## InSbSe in Pnma
r2SCAN+rVV10 results
bulk modulus: 19 GPa

## Zr2MoCd in Fm-3m
r²SCAN results
volume: 20.0 Å³/atom

## Ba2SrY2Cu2PtO10 in C2/m
r2SCAN+U results
net moment: 0.00 μB/atom

## Li2BaTe2 in P-3m1
r²SCAN results
density: 4.27 g/cm³
energy above competing phases: 18 meV/atom
cohesive energy: 3.49 eV/atom

## Cs2Pd3 in R-3m
r²SCAN results
net moment: 0.00 μB/atom

## InAsO4 in I41/a
r²SCAN results
bulk modulus: 162 GPa

## W2FeB2 in Immm
r²SCAN results
shear modulus: 200 GPa
Young's modulus: 496 GPa

## BaTe4O9 in C2/c
r²SCAN results
volume: 17.1 Å³/atom
observed: volume 16.88 Å³/atom (293 K, diffraction)

## TcRu3 in P63/mmc
the RPA on formation and cohesion (on r2SCAN's orbitals) results
cohesive energy by the RPA: 6.75 eV per atom
formation energy by the RPA: -0.081 eV per atom

## Mg2MnTa2O8 in C2/c, transition: Néel
HSE06 fit to orders, Monte Carlo results
Néel temperature by the fit to orders in HSE06: 3 K

## Sr3SiO5 in I4/mcm, (101) surface
r²SCAN results
surface energy: 1.04 J/m2

## RbAg2FeV2O8 in P-3
r2SCAN+U results
bipolar splitting: 0.00 eV

## ZnMn2Ti3(PO4)6 in R3, (01-12) surface
r²SCAN results
surface energy: 0.71 J/m2

## ScSbS4 in P-1
HSE results
calculated band gap: 2.15 eV

## YMn3Al4O12 in Im-3
r2SCAN+U results
shear modulus: 149 GPa
Young's modulus: 368 GPa

## Fe4Ni3 in I4/mmm
PBEsol+DMFT at 600 K with a fixed double counting results
magnetic ions' share of the states at the poorer edge of the gap by DMFT, taken as 0 if there is no gap or a wide band sets it: 0.00 %

## Ca4Ti4O11 (-111) surface in P1
r²SCAN results
surface energy: 1.15 J/m2

## HfTa3N6 in P21/m
r²SCAN results
volume: 10.2 Å³/atom

## K3Mg2H7 in I4/mmm
r²SCAN results
energy of formation: -0.35 eV/atom

## In2SiS3 in P-1
HSE results
volume: 28.2 Å³/atom

## ScNi5 in F-43m, double counting: fixed, bands: r2scan, kelvin: 600
r2SCAN+DMFT at 600 K with a fixed double counting, paramagnetic results
paramagnet's gap by DMFT: 0.0 eV
paramagnet's largest lasting local moment along one axis by DMFT: 0.38 μB
largest instantaneous local moment along one axis by DMFT: 1.01 μB

## PbSnTe2 in R-3m
rev-vdW-DF2 results
volume: 33.5 Å³/atom

## Cs2B12H12 in Fm-3
r²SCAN results
density: 1.89 g/cm³
energy above competing phases: -182 meV/atom
cohesive energy: 4.42 eV/atom

## Ruddlesden–Popper Sr3V2O7
spin-polarised G₀W₀@HSE06 results
margin from the conduction edge up to the lowest empty d level by G0W0 from HSE06: 0.00 eV